Calculated properties

In experiments on unstrained GaFeO3 (orthorhombic Pc2_1n, Pna21), the saturation moment per atom is 0.09 μB (ceramic, 5 K, vibrating sample magnetometry). With optB88-vdW, we obtain for GaFeO3 (R32) (+1.2% biaxial strain in the (11-20) plane) (remark: not the ground state) a net moment of 1.00 μB per atom.
Calculations on tetragonal Ru₂Co₃Au₃ (P4mm) (under uniaxial strain of +2% in the [100] direction, other dimensions fixed) with GGA-PBEsol yield a net moment of 0.95 μB per atom.
With GGA-PBEsol, we obtain for TiAu2 (I4/mmm) (on the lattice of ScAu2) a net moment of 0.12 μB per atom.
Calculations on TbIn2Ga (Fm-3m) (on the lattice of TbAg2Ga) with GGA-PBE yield a net moment of 2.08 μB per atom.
With GGA-PBEsol, we obtain for Ni4TiSiO8 (F-43m) (on the lattice of Ni4TiGeO8) a net moment of 0.57 μB per atom.
With GGA-PBEsol, we obtain for trigonal Ag₂CoAl (P3m1) (at p = 2.5 GPa) a net moment of 0.28 μB per atom.
Calculations on a 2D slab of vanadium(IV) telluride with GGA-PBEsol (remark: doubtful) yield a net moment of 0.21 μB per atom.
With RPBE, we obtain for Sr2TiRuO6 (P4/mmm) (-2.25% biaxial strain in the (001) plane) (remark: doubtful) a net moment of 0.01 μB per atom.
With revPBE, we obtain for pyrolusite (manganese(IV) oxide) (under uniaxial strain of +2% in the [001] direction, other dimensions fixed) a net moment of 0.00 μB per atom.
Calculations on monoclinic Fe₄PtNi₅ (P2/m) (-4.5% biaxial strain parallel to (100)) with GGA-PBEsol yield a net moment of 1.39 μB per atom.
With r²SCAN, we obtain for NaSrCo2F7 (Imma) a net moment of 0.00 μB per atom.
With GGA-PBEsol, we obtain for cubic BiRuO₃ (Pm-3m) a net moment of 0.18 μB per atom.
Calculations on tetragonal HfNbZrTiO₈ (I-4) (+2.4% biaxial strain parallel to (001)) with GGA-PBE yield a net moment of 0.04 μB per atom.
Calculations on CdMnO2 (R-3m) (+2.25% biaxial strain in the (0001) plane, other dimensions held) with GGA-PBE (remark: not the ground state) yield a net moment of 1.24 μB per atom.
With vdW-DF-cx, we obtain for orthorhombic TaCoIr (Imma) (remark: doubtful: the smearing may have much effect on the result) a net moment of 0.03 μB per atom.
Calculations on rhombohedral BaNi₂Mn₂O₈ (R-3) with PBE+U yield a net moment of 0.00 μB per atom.